{"formula": "W4Se5S3", "sg": "Cm", "case": "Bi substituting for S (site 1 of 3), 1 in 6", "xc": "PBE0", "computed widest DOS gap near the Fermi level EF [eV]": 0.929, "computed electronic gap between occupied and empty levels [eV]": 0.000}
{"formula": "TiZrBa2O6", "sg": "P4mm", "case": "H_{i}^0, 30-atom supercell", "xc": "revPBE", "computed widest DOS gap near the Fermi level EF [eV]": 2.424, "computed electronic gap between occupied and empty levels [eV]": 0.000, "experiment": "undoped TiZrBa2O6 (alloy, Pm-3m): band gap = 3.3 eV (diffuse reflectance)"}